DFT results

According to hybrid DFT (HSE06), Ta$_5$Pt (space group C2/m, No. 12) has a calculated E$_{gap}$ of 0.00 eV.

At the DFT (PBEsol) level, the (100) surface plane of Bi$_2$Se$_3$ (space group P2$_1$/m, No. 11) (21.7 Å thick) shows an E$_{surf}$ of 0.14 J m⁻².

At the MACE-MPA-0 (machine-learned potential) level, rhombohedral LaAlO$_3$ (space group R$\bar{3}$c, No. 167) shows an atomic volume of 11.2 Å³/atom. In experiments on it, the volume is 10.85 Å³/atom (diffraction).

According to r²SCAN+D3(BJ), the (010) surface of Ca2AgCu2 (space group C2/c) (11.1 Å film) has a WF of 3.10 eV.

According to DFT (PBEsol), Hf$_5$VRu$_4$ (space group P4/mmm, No. 123) (remark: not the ground state; doubtful) has an atomic volume of 16.6 Å³/atom.

According to SevenNet-0 (machine-learned potential), HfTiSi$_2$O$_8$ (space group Imm2, No. 44) has an atomic volume of 9.8 Å³/atom.

According to DFT (PBEsol), Sr substituting for Rb in RbCN5O2 (space group P1) (1 in 4) (remark: doubtful: it relaxed to a cell whose proportions differ from the given one's by over 8%) has a substitution energy of -1.83 eV.

According to hybrid DFT (HSE06), the (110) surface plane of Ta$_2$SnO$_6$ (space group C2/m, No. 12) (7.1 Å thick) (remark: doubtful: the cells may differ in a second way, such as a distortion that only some of them made, so their differences needn't come from the stated change) has a calculated min. direct gap of 3.874 eV.

At the DFT (r2SCAN) level, Ti$_5$Ge$_3$N (space group P6$_3$/mcm, No. 193) shows an a-axis lattice constant of 7.495 angstrom and a c-axis lattice parameter of 5.241 angstrom.

According to DFT (PBEsol), Ti$_2$In (space group Cmcm, No. 63) has a density of electronic states g(E) within roughly 0.4 eV on either side of the Fermi level of 1.109 states/eV per atom.

At the DFT (r2SCAN) level, the (010) surface plane of La$_2$YRhPd$_2$Sn$_3$ (space group Amm2, No. 38) (19.6 Å thick) shows an average nearest-neighbor distance ⟨d$_{NN}$⟩ of 2.856 angstrom, a distance between the top and bottom atomic planes of the slab of 18.27 angstrom and a shortest interatomic distance of 2.720 angstrom.

According to DFT (r2SCAN), the (11$\bar{2}$0) surface plane of V$_4$C$_2$PS (space group P$\bar{6}$m2, No. 187) (7.6 Å thick) has a density of electronic states g(E) within roughly 0.2 eV on either side of the Fermi level of 0.718 states/eV per atom.